Formula & Symmetry & Case & Method & Remark & Theoretical minimum direct band gap [eV] & expt. \\
\hline
B1 PbS & - & structure from r2SCAN with the rVV10 vdW correction & G0W0 from PBE & - & 0.78 & smallest direct gap = 0.41 eV (rocksalt, 300 K) \\
2H-MoSe$_2$ & P6$_3$/mmc & structure from r2SCAN with the rVV10 vdW correction & LC-ωPBE & - & 5.55 & smallest direct gap = 1.69 eV (2H, single crystal, 77 K, A exciton series limit, E perpendicular to c, exciton absorption series) \\
CuFeSe$_2$ & P$\bar{4}$2m & - & r2SCANh & - & 1.46 & - \\
HgIn2Se4 & I-4 & - & HSE06+D3 & - & 1.47 & band gap = 1.45 eV \\
LiFePO$_4$ & Pnma & - & MS2 & - & 1.67 & - \\
CuP$_2$ & P2$_1$/c & structure relaxed at the r²SCAN level & an optimally tuned hybrid with spin-orbit coupling & - & 1.42 & - \\
BaEr$_2$CuO$_5$ & Pnma & - & GGA-PBEsol & 4f levels left out & 0.78 & - \\
pyrite-type NiS$_2$ & - & - & HSEsol & - & 2.27 & - \\